SnZnP2 (P-3m1) by r2SCAN+rVV10 → mean atomic volume 22.3 Å³ per atom
BiLaOSe2 (P4/nmm) by optB86b-vdW → mean atomic volume 25.0 Å³ per atom
Ga3SeS2 (Cm), no spin by DFT-r2SCAN → mean atomic volume 23.7 Å³ per atom
Nb2Mn2Co4Sb3As (C2) by DFT-r2SCAN → mean atomic volume 16.6 Å³ per atom
InMg14LiSeS15 (P2/m) by DFT-HSE06 → mean atomic volume 17.9 Å³ per atom
Ti12Cs3N16 (R-3m) by DFT-r2SCAN → mean atomic volume 12.5 Å³ per atom
SiC (P2_1) by r2SCANh → mean atomic volume 10.4 Å³ per atom [measured: SiC (24-layer polytype, R3m): volume 10.37 Å³/atom (diffraction)]
TbK3Br6 (P2_1/c) by r2SCAN+rVV10 → mean atomic volume 34.6 Å³ per atom
CrAuTe4 (P2_1/c) by DFT-r2SCAN → mean atomic volume 26.4 Å³ per atom
Ca2BeSO4F4 (Amm2) by r2SCAN+rVV10 → mean atomic volume 12.1 Å³ per atom
Ba2BiV2O11P (P2_1/c) by DFT-r2SCAN → mean atomic volume 14.8 Å³ per atom
SrBa6O7 (R-3) by DFT-r2SCAN → mean atomic volume 20.7 Å³ per atom
LiSiB (F-43m) by DFT-r2SCAN → mean atomic volume 10.4 Å³ per atom
ZnIrMg (Imma) by DFT-r2SCAN → mean atomic volume 15.7 Å³ per atom
MnZrB2O6 (R-3) by r2SCAN+U → mean atomic volume 10.4 Å³ per atom
Cs3Al2H3F6 (P63/mmc) by r2SCAN+rVV10 → mean atomic volume 18.0 Å³ per atom
lambda-Ta2O5 by DFT-r2SCAN → mean atomic volume 12.3 Å³ per atom [measured: Ta2O5 (Pmmm): volume 12.73 Å³/atom (diffraction)]
ordered Sc0.25Ga0.75N (Cmcm) by DFT-HSE06 → mean atomic volume 12.6 Å³ per atom
Co2TeO6 (P-31m) by r2SCAN+U → mean atomic volume 9.3 Å³ per atom
Au2TeCl6 (C2/m) by r2SCAN+rVV10 → mean atomic volume 29.8 Å³ per atom
CuLiF6 (R-3) by r2SCAN+rVV10 → mean atomic volume 10.5 Å³ per atom
Cs20BiAs3S16F8 (Cm) by HSEsol → mean atomic volume 35.1 Å³ per atom
Hg2BF7 (R-3m) by HSE06+D3 → mean atomic volume 15.6 Å³ per atom
Ta3CsTeSe2S3 (Amm2) by DFT-r2SCAN → mean atomic volume 28.6 Å³ per atom